Calculated properties

| Crystal | Space group | System | Functional | Volume [Å³ per atom] | experiment |
|---|---|---|---|---|---|
| Ni2Ge | Pnma | - | r²SCAN | 11.6 | - |
| AlBrI2 | P-1, No. 2 | at 2 GPa | rev-vdW-DF2 | 33.5 | - |
| Pt3S4Se4Ti | P3m1, No. 156 | at 1 GPa | BEEF-vdW | 21.2 | - |
| GaIn2La3 | P-3m1, No. 164 | +1.6% biaxial strain in the (11-20) plane | r²SCAN | 30.3 | - |
| Hf3NiPtZr3 | R3, No. 146 | - | HSE12s+SOC | 19.6 | - |
| O3Sc2 | R3m, No. 160 | - | rigid-ion Morse (force field) | 12.7 | O3Sc2 (Ia-3): volume 11.96 Å³/atom (diffraction) |
| CoMn2Ni3Pt2 | Amm2, No. 38 | - | PET-OMat-S (machine-learned potential) | 12.6 | - |
| HgSb4Sn2Zn | Fmm2, No. 42 | - | GGA-PBEsol | 32.6 | - |
| CoNi4PtW6 | Amm2, No. 38 | -1.5% biaxial strain in the (100) plane | r²SCAN | 13.2 | - |
| KAu2PSe4 | I222 | - | HSE | 29.6 | - |
| Ca6CTeCl6 | P4/mmm | - | GGA-PBEsol | 25.6 | - |
| NbPd2 | Immm | at 6 GPa | GGA-PBEsol | 14.9 | - |